Compound  Space group  Case  Method  Remark  Result  measured
ordered Cd₀.₁₂₅Zn₀.₈₇₅Te  Cm, No. 8  -  HSE06  -  theoretical widest band gap in the vicinity of the Fermi level 1.885 eV; theoretical ε(lowest unoccupied) − ε(highest occupied) 1.885 eV  -
MgZrTiO5  Cmc21  Sb substituting for Ti, 1 in 6  WC  -  theoretical widest band gap in the vicinity of the Fermi level 2.445 eV; theoretical ε(lowest unoccupied) − ε(highest occupied) 0.188 eV  -
palmierite-type Ba₃Nb₂O₈  -  calcium on the barium site (Ca_Ba) (6-fold site), 1-in-12 replacement  DD-r2SCANH  -  theoretical widest band gap in the vicinity of the Fermi level 7.261 eV; theoretical ε(lowest unoccupied) − ε(highest occupied) 7.261 eV  -
ordered In₀.₅Al₀.₅P  Pmm2, No. 25  -  DD-RSH-CAM  -  theoretical widest band gap in the vicinity of the Fermi level 2.437 eV; theoretical ε(lowest unoccupied) − ε(highest occupied) 2.437 eV  In0.5Al0.5P (alloy, F-43m): smallest direct gap 2.69 eV (film, 5 K)
B1 Ga3 N3 P1  P3m1, No. 156  neutral gallium vacancy defect (v_Ga) (site 1 of 3), supercell of 32 atoms  r2SCAN  doubtful: the moment doesn't fit the electron count, so bands are partly filled on this k-mesh  theoretical widest band gap in the vicinity of the Fermi level 0.522 eV; theoretical ε(lowest unoccupied) − ε(highest occupied) 0.000 eV  -
Hf1 O10 V2 W1  P4, No. 75  neutral oxygen vacancy defect (Va_O) (next to 1 V), supercell of 28 atoms  DD-RSH-CAM  doubtful  theoretical widest band gap in the vicinity of the Fermi level 3.938 eV  -
Si7C  I-42m  N substituting for C, 1 in 8  r2SCAN  -  theoretical widest band gap in the vicinity of the Fermi level 0.445 eV; theoretical ε(lowest unoccupied) − ε(highest occupied) 0.000 eV  -
bismuth tantalate  Pnc2, No. 30  -  PBEsol  -  theoretical widest band gap in the vicinity of the Fermi level 3.199 eV; theoretical ε(lowest unoccupied) − ε(highest occupied) 3.199 eV  BiTaO4 (phase not stated): band gap 2.6 eV
La2 Ni1 O6 Ti1  R3̄, No. 148  neutral nickel-on-lanthanum antisite defect (Ni_La), supercell of 30 atoms  HSE06  not the ground state  theoretical widest band gap in the vicinity of the Fermi level 3.070 eV; theoretical ε(lowest unoccupied) − ε(highest occupied) 0.279 eV; total spin magnetic moment of the cell 7 Bohr magnetons; largest single-site spin moment (m_max) 1.732 Bohr magnetons  -
Cd4 Hg1 Te6 Zn1  Cm, No. 8  neutral cadmium vacancy defect (v_Cd) (site 4 of 4), supercell of 36 atoms  HSE06  -  theoretical widest band gap in the vicinity of the Fermi level 1.212 eV; theoretical ε(lowest unoccupied) − ε(highest occupied) 0.000 eV  -
AgZnPO4  I-4  -  HSE06  -  theoretical widest band gap in the vicinity of the Fermi level 3.776 eV; theoretical ε(lowest unoccupied) − ε(highest occupied) 3.776 eV  -
RbKCd$_2$As$_2$  P$\bar{3}$m1, No. 164  neutral antisite potassium on the rubidium sublattice, 24-atom supercell  HSE06  -  theoretical widest band gap in the vicinity of the Fermi level 0.463 eV; theoretical ε(lowest unoccupied) − ε(highest occupied) 0.463 eV  -
Cs2 La1 Lu1 S4  P3̄m1, No. 164  neutral hydrogen interstitial (Hᵢ), supercell of 32 atoms  HSE06  -  theoretical widest band gap in the vicinity of the Fermi level 1.542 eV; theoretical ε(lowest unoccupied) − ε(highest occupied) 0.620 eV; total spin magnetic moment of the cell 1 Bohr magnetons; largest single-site spin moment (m_max) 0.154 Bohr magnetons  -
K1 Se4 Te1 Tl1  Cm, No. 8  -  DD-PBE0  -  theoretical widest band gap in the vicinity of the Fermi level 1.181 eV; theoretical ε(lowest unoccupied) − ε(highest occupied) 1.181 eV  -
Pb1 Se5 Sr4  I4/m, No. 87  neutral strontium vacancy defect (v_Sr), supercell of 30 atoms  HSE06  -  theoretical widest band gap in the vicinity of the Fermi level 1.963 eV; theoretical ε(lowest unoccupied) − ε(highest occupied) 0.697 eV  -
Ca1 Fe1 O1 Se1  P2₁, No. 4  -  HSE06  -  theoretical widest band gap in the vicinity of the Fermi level 2.891 eV; theoretical ε(lowest unoccupied) − ε(highest occupied) 2.891 eV; largest single-site spin moment (m_max) 3.322 Bohr magnetons  Ca1 Fe1 O1 Se1 (Cmc21): ordered moment 3.52 μB (for Fe, 5 K, powder neutron diffraction); Ca1 Fe1 O1 Se1 (Pnma): optical gap 1.83 eV (taking the gap as indirect, at room temperature, by optical absorption, on a single crystal)
ordered Ge₀.₆₂₅Si₀.₃₇₅  P4̄m2, No. 115  antimony on the germanium site (Sb_Ge) (site 3 of 3), 1-in-20 replacement  PBEsol  -  theoretical widest band gap in the vicinity of the Fermi level 0.343 eV; theoretical ε(lowest unoccupied) − ε(highest occupied) 0.000 eV  -
Au1 I4 O12 Rb1  P1, No. 1  neutral gold interstitial (Auᵢ), supercell of 36 atoms  HSE06  -  theoretical widest band gap in the vicinity of the Fermi level 2.095 eV; theoretical ε(lowest unoccupied) − ε(highest occupied) 2.095 eV; total spin magnetic moment of the cell 1 Bohr magnetons; largest single-site spin moment (m_max) 0.558 Bohr magnetons  undoped Au1 I4 O12 Rb1 (C2): band gap 2.5 eV
Se2 Te4 W3  P6̄m2, No. 187  neutral tellurium vacancy defect (v_Te) (site 1 of 2), supercell of 36 atoms  PBEsol  -  theoretical widest band gap in the vicinity of the Fermi level 0.292 eV; theoretical ε(lowest unoccupied) − ε(highest occupied) 0.292 eV  -
M-type GdTaO4  C2/c  Nb substituting for Ta, 1 in 4  HSE06  -  theoretical widest band gap in the vicinity of the Fermi level 5.401 eV; theoretical ε(lowest unoccupied) − ε(highest occupied) 5.401 eV; total spin magnetic moment of the cell 28 Bohr magnetons; largest single-site spin moment (m_max) 6.943 Bohr magnetons  -
strontium zirconate  Pnma, No. 62  germanium on the oxygen site (Ge_O) (site 1 of 2), 1-in-24 replacement  GAM  -  theoretical widest band gap in the vicinity of the Fermi level 1.530 eV; theoretical ε(lowest unoccupied) − ε(highest occupied) 0.625 eV  -
ZrICl  C2/m  Br substituting for Cl, 5.56% Br  HISS  -  theoretical widest band gap in the vicinity of the Fermi level 1.224 eV; theoretical ε(lowest unoccupied) − ε(highest occupied) 1.224 eV  -
Bi1 Sc1 Se3  R3m, No. 160  -  HSE06+D3(BJ)  -  theoretical widest band gap in the vicinity of the Fermi level 1.464 eV; theoretical ε(lowest unoccupied) − ε(highest occupied) 1.464 eV  -
ScAl5N6  P31m  neutral Al vacancy (site 1 of 2), 36-atom cell  HLE17  -  theoretical widest band gap in the vicinity of the Fermi level 2.078 eV; theoretical ε(lowest unoccupied) − ε(highest occupied) 1.057 eV  -